Mo1 O2 Pb1 (C2/m) / HSE12s / calculated bandgap: 0.00 eV
N2 Nb1 Zr1 (P-6) / HISS / near-Fermi-level density of states (DOS, window half-width ≈ 0.4 eV): 0.302 states/eV per atom
Pt5 W1 (P-62m), pressurized to 6 GPa / HSE06 / lowest optical phonon frequency at Γ (imaginary shown as negative): 75.23 cm-1
Mg2BiSbO6 (R-3) / RPA@r2SCAN / formation enthalpy: -2.09 eV atom⁻¹
Ni1 Si1 Zn2 (P6₃/mmc) / PBEsol (remark: without LO-TO splitting) / highest optical phonon frequency at Γ: 365 cm-1
VGaF3 (Pm-3m) / r2SCAN (remark: doubtful: two programs disagree under PBEsol) / highest phonon frequency at q = 0 for the cell used in the calculation: 533.4 cm-1
ε-bismuth sesquioxide (Pccn), +1.5% (100) biaxial strain / r2SCAN / b-axis length: 12.88 Å / unit-cell edge length c: 5.687 Å / density ρ: 8.402 g/cm³ / mean nearest-neighbor separation: 2.113 Å / d_min(Bi–first shell): 2.095 Å / longest Bi bond length in the first coordination shell: 2.615 Å; vs lab value: Bi2O3 (Pccn): a = 4.955, b = 12.73, c = 5.585 Å (293 K, diffraction, on the paper's own axes); unstrained Bi2O3 (α (bismite), P21/c): density 9.371 g/cm³ (X-ray)
C1 O1 Zr2 (P4/mmm) / r2SCAN / V/N: 12.5 Å³/atom